{"formula": "HfCrCuSe4", "sg": "#10", "xc": "PET-OMat-S (machine-learned potential)", "lowest optical phonon at the zone centre (negative if imaginary) [cm⁻¹]": -47.74}
{"formula": "BePt2Ge", "sg": "#225", "xc": "DFT (r2SCAN)", "energy of formation [eV/atom]": -0.3}
{"formula": "monoclinic WO3", "sg": "P21/c", "case": "+1.6% uniaxial strain along [001], other dimensions held", "xc": "DFT (PBE)", "remark": "doubtful: a control may not isolate what it is meant to, or may not be quite as described", "mean distance to the nearest neighbour [Å]": 1.819, "shortest distance from O to its first shell of neighbours [Å]": 1.776, "longest distance from O to its first shell of neighbours [Å]": 1.918}
{"formula": "vacancy-ordered double perovskite Rb2TeCl6", "sg": "#225", "experimental value": "highest zone-centre phonon 300 cm⁻¹ (powder, Raman)", "xc": "DFT (PBEsol)", "remark": "without LO-TO splitting", "top optical phonon [cm-1]": 289}
{"formula": "Mn2Mg2N", "sg": "#123", "case": "+1.5% uniaxial strain along [100]", "xc": "DFT (PBE)", "remark": "not the ground state", "volume [Å³/atom]": 14}
{"formula": "willemite-II Si3N4", "case": "+3% uniaxial strain along [001]", "xc": "DFT (PBE)", "remark": "doubtful", "hole mass (harmonic mean over directions) [m_e]": 1.536}
{"formula": "GaAlTe2", "case": "sheet, -1.6% biaxial strain in its plane", "xc": "PBE0@PBE", "remark": "doubtful", "ionization energy [eV]": 6.0}
{"formula": "WVSeTe3", "sg": "P3m1", "case": "+2.4% biaxial strain in the (0001) plane", "xc": "optB88-vdW", "density of states within about 0.2 eV of the Fermi level [states/eV per atom]": 0.154, "spin polarisation near the Fermi level [%]": -47.08, "largest spin moment on one atom [μB]": 1.034}